Q: What does PET-OMat-S (machine-learned potential) give for Mo2Co3Pt2Ni (I-4m2)?
A: The V/N is 13.0 Å^3/atom.

Q: What does HSE06 hybrid DFT give for AlB2N2P (Imm2)?
A: The V/N is 8.9 Å^3/atom.

Task: estimate the DFT (PBEsol) result for Ti₂Fe₂RhPdAl₂ (No. 115).
Answer: V/N 13.1 Å^3/atom

Task: estimate the MACE-MPA-0 (machine-learned potential) result for Pb₄HgS₄Te (No. 87).
Answer: V/N 30.4 Å^3/atom

Q: What does PET-OMat-S (machine-learned potential) give for RuAg6Pd2 (Immm)?
A: The V/N is 16.8 Å^3/atom.

Q: What does SG4 give for KRuO₃ (No. 221)?
A: The V/N is 11.5 Å^3/atom.

Task: estimate the DFT (PBEsol) result for BeMnS₂ (No. 122) (at 3 GPa).
Answer: V/N 16.0 Å^3/atom

In experiments on Sr2FeTaO6 (P21/c), the volume is 12.57 Å³/atom (diffraction).
Q: What does MS0 give for Sr₂FeTaO₆ (No. 225)?
A: The V/N is 12.7 Å^3/atom.

Q: What does r2SCAN meta-GGA give for Rb₂KNb₃O₉ (No. 156) (at 12 GPa)?
A: The V/N is 12.4 Å^3/atom.

Task: estimate the PET-OMat-S (machine-learned potential) result for RhCuAl₄ (No. 12).
Answer: V/N 14.3 Å^3/atom

Q: What does DFT (PBEsol) give for Hf₂Ag₂ZnF₁₄ (No. 12) (at 5 GPa)?
A: The V/N is 12.9 Å^3/atom.

Task: estimate the DFT (PBEsol) result for K2AgF3 (P-3m1).
Answer: V/N 17.1 Å^3/atom

Task: estimate the MACE-MPA-0 (machine-learned potential) result for TaZnCd₂In₃ (No. 12).
Answer: V/N 22.2 Å^3/atom

Q: What does DFT (PBEsol) give for HfTi₅Ge₄ (No. 83)?
A: The V/N is 16.1 Å^3/atom.

Q: What does DFT (PBEsol) give for GaIn3P2Sb2 (Amm2)?
A: The V/N is 28.3 Å^3/atom.

Measurements on unstrained TaC (Fm-3m) find a volume of 11.04 Å³/atom (diffraction).
Q: What does rVV10 give for rock-salt tantalum carbide (No. 225) (biaxially strained by -2.4% in the (111) plane)?
A: The V/N is 11.1 Å^3/atom.

Q: What does PET-MAD-S 1.6 (machine-learned potential) give for PtCo₃Al₄ (No. 123) (under uniaxial strain of +0.75% in the [110] direction)?
A: The V/N is 12.1 Å^3/atom.

Q: What does rev-vdW-DF2 give for BiSF (No. 156)?
A: The V/N is 20.7 Å^3/atom.

Experimentally, KUCuS3 (Cmcm) has a volume of 23.66 Å³/atom (293 K, diffraction).
Task: estimate the DFT (PBEsol) result for KUCuS₃ (No. 63).
Answer: V/N 22.7 Å^3/atom

Task: estimate the EAM (force field) result for Co₃Ni₇ (No. 38) (under uniaxial strain of -1% in the [100] direction).
Answer: V/N 11.6 Å^3/atom

Task: estimate the vdW-DF3-opt1 result for In6GaSb7 (R3).
Answer: V/N 34.0 Å^3/atom

Task: estimate the MACE-MPA-0 (machine-learned potential) result for NbRu₂Zn (No. 225).
Answer: V/N 15.1 Å^3/atom

In experiments on Sr3SiO (Pnma), the volume is 25.54 Å³/atom (diffraction).
Task: estimate the DFT (PBEsol) result for cubic antiperovskite Sr₃SiO.
Answer: V/N 24.8 Å^3/atom

When unstrained HgCoC4N4Se4 (I-4) is measured, the volume is 21.00 Å³/atom (213 K, diffraction).
Q: What does DFT (PBEsol) give for HgCoC₄N₄Se₄ (No. 82) (biaxially strained by +0.8% in the (001) plane) (remark: doubtful: it relaxed to a cell whose proportions differ from the given one's by over 8%)?
A: The V/N is 21.7 Å^3/atom.

As measured, BaZnO2 (P3121) has a volume of 16.84 Å³/atom (diffraction).
Q: What does r2SCAN meta-GGA give for BaZnO₂ (barium zincate) (No. 152)?
A: The V/N is 16.8 Å^3/atom.

Task: estimate the PET-OMat-S (machine-learned potential) result for Pb5STe4 (R-3m).
Answer: V/N 33.6 Å^3/atom

Task: estimate the HSE06 hybrid DFT result for Au₂Ag₆Bi (No. 71) (at 1.5 GPa).
Answer: V/N 18.7 Å^3/atom

Q: What does DFT (PBEsol) give for HgBiP (No. 160)?
A: The V/N is 26.0 Å^3/atom.

Task: estimate the PET-OMAD-S (machine-learned potential) result for Mg₃ZnSTeSe₂ (No. 38).
Answer: V/N 25.8 Å^3/atom

Q: What does r2SCAN meta-GGA give for PdNi₃Au₃In₃ (No. 156)?
A: The V/N is 17.3 Å^3/atom.

Q: What does PBEsol+D3(BJ) give for Rb₂Sn₂SbBi (No. 156)?
A: The V/N is 36.5 Å^3/atom.

Q: What does DFT (PBEsol) give for Zr₂ScN (No. 194)?
A: The V/N is 17.9 Å^3/atom.